DFT-PBEsol gives GaAlN2 [P-4m2] (remark: without LO-TO splitting) a highest phonon wavenumber at q = 0 (without LO–TO splitting) of 767 cm⁻¹. DFT-r2SCAN predicts that Lu [P63/mmc] (+3% biaxial strain in the (0001) plane, other dimensions held) (remark: without LO-TO splitting) has a highest phonon wavenumber at q = 0 (without LO–TO splitting) of 125 cm⁻¹. DFT-PBEsol gives lithium iodide [Cmcm] (remark: without LO-TO splitting) a highest phonon wavenumber at q = 0 (without LO–TO splitting) of 250 cm⁻¹. Experiment gives LiI (Fm-3m) a highest zone-centre phonon of 144 cm⁻¹ (film, far-infrared transmission). DFT-PBEsol gives WGeSi [P4/nmm] (remark: without LO-TO splitting) a highest phonon wavenumber at q = 0 (without LO–TO splitting) of 406 cm⁻¹. MACE-MPA-0 (machine-learned potential) predicts that BaV2H2 [P-3m1] (remark: without LO-TO splitting) has a highest phonon wavenumber at q = 0 (without LO–TO splitting) of 1639 cm⁻¹. DFT-PBEsol gives ordered Ge0.25Si0.75 [P-4m2] (+3% shear strain between [110] and [001]) (remark: without LO-TO splitting) a highest phonon wavenumber at q = 0 (without LO–TO splitting) of 486 cm⁻¹. Measurements on Ge0.25Si0.75 (diamond-type random alloy, Fd-3m) find a highest zone-centre phonon of 502 cm⁻¹ (film, 300 K, Raman scattering). DFT-PBEsol predicts that ordered Cd0.75Mg0.25S [P-4m2] (remark: without LO-TO splitting) has a highest phonon wavenumber at q = 0 (without LO–TO splitting) of 354 cm⁻¹. DFT-PBEsol predicts that hawleyite (cadmium sulfide) (+3.6% uniaxial strain along [111]) (remark: without LO-TO splitting) has a highest phonon wavenumber at q = 0 (without LO–TO splitting) of 228 cm⁻¹. Experiment gives CdS (F-43m) a highest zone-centre phonon of 246 cm⁻¹ (film, 4.1 nm, 100 K, in situ resonant Raman).